{"formula": "CsK2Mn2F7", "sg": "I4/mmm, tetragonal", "xc": "PBE+U", "mean atomic volume [Å³/atom]": 17.2}
{"formula": "beta-lutetium pyrosilicate", "case": "+1% biaxial strain parallel to (001)", "xc": "HSE06@PBE", "calculated smallest direct gap [eV]": 6.513, "experimental value": "unstrained Lu2Si2O7 (C2/m): optical gap = 7.15 eV (10 K, exciton peak in synchrotron VUV luminescence excitation)"}
{"formula": "Pt3Sn7", "sg": "Im-3m, cubic", "xc": "PBEsol", "E_f [eV per atom]": -0.35}
{"formula": "HfGe2Si3N8", "sg": "C2, monoclinic", "xc": "PET-OMAD-S (machine-learned potential)", "mean atomic volume [Å³/atom]": 10.9}
{"formula": "barium iron niobate", "sg": "P4/mmm, tetragonal", "xc": "MACE-MPA-0 (machine-learned potential)", "remark": "not the ground state; without LO-TO splitting", "highest optical phonon frequency at Γ [cm^-1]": 637}
{"formula": "Ti2GaAl", "sg": "Pmm2", "case": "+1.5% uniaxial strain along [100]", "xc": "LDA", "mean atomic volume [Å³/atom]": 15.1}
{"formula": "GaAlO3", "sg": "R-3, rhombohedral", "case": "ε_[0001] = +2.4%, uniaxial", "xc": "PBE", "conduction-band effective mass [m0]": 0.31}
{"formula": "GeSi4C5", "sg": "R3m", "case": "at 0.5 GPa", "xc": "rev-vdW-DF2", "lattice parameter a [Å]": 2.939, "unit-cell parameter c [Å]": 46.96, "ρ [g/cm^3]": 3.474, "nearest-neighbor distance averaged over all atoms [Å]": 1.783, "minimum first-shell coordination distance d_min of Si [Å]": 1.815, "longest Si–neighbour distance in the first coordination sphere [Å]": 2.394}
{"formula": "rubidium dihydrogen phosphate", "sg": "P21/m, monoclinic", "xc": "PBE", "energy difference ΔE with respect to the P21/c phase [meV per atom]": 6.89}
{"formula": "CuAu-ordered InGaP2", "sg": "P-4m2", "case": "on the lattice of InAlP2", "xc": "PBEsol", "calculated smallest direct gap [eV]": 0.710, "experimental value": "unstrained Ga0.5In0.5P (alloy, F-43m): band gap = 1.9 eV (298 K, direct, random alloy (disordered Ga/In))"}
{"formula": "InScZnO4", "sg": "R3m", "case": "-1% biaxial strain in the (0001) plane", "xc": "LDA", "mean atomic volume [Å³/atom]": 12.1}
{"formula": "Y6ScInN8", "sg": "C2/m, monoclinic", "case": "ε_[100] = +3%, uniaxial", "xc": "r2SCAN", "mean atomic volume [Å³/atom]": 14.3}